Calculated properties

Ca₂NdTaO₆ [Pc]
functional: Boltzmann equation in r²SCAN
fraction of the phonon thermal conductivity carried by interband tunneling at room temperature (r2SCAN BTE): 30.87 %
max-to-min anisotropy ratio of the phonon thermal conductivity at room temperature from r²SCAN BTE calculations: 1.10
lowest directional κL at room temperature (r2SCAN, phonon BTE): 1.73 W/m·K
r2SCAN BTE mode-averaged phonon linewidth normalized by frequency at room temperature: 4.48 %
r²SCAN-calculated mean κph at room temperature: 1.83 W/m·K

ZnGeAsP [Cc], temperature: 300
functional: r2SCAN
lattice thermal conductivity along the c axis at room temperature (BTE, r2SCAN): 21.32 W/m·K

RbFeMo₂O₈ [P3̄m1]
functional: r²SCAN+U
remark: the magnetic order is undecided
max. atomic moment: 4.05 μ_B
magnetisation μ0M: 0.00 T
min(E_non-FM) − EFM: 0.0 meV per magnetic atom
experiment: RbFeMo2O8 (P-3): ordered moment = 3.9 μB (for Fe, 2 K, neutron diffraction)

ilmenite-type MgGeO3 [R-3]
functional: r2SCAN
ion-clamped dielectric constant: 3.38
lowest optical phonon frequency at Γ: 204 cm⁻¹
maximum zone-center phonon frequency with LO-TO splitting: 758 cm⁻¹
mean polar phonon frequency: 381 cm⁻¹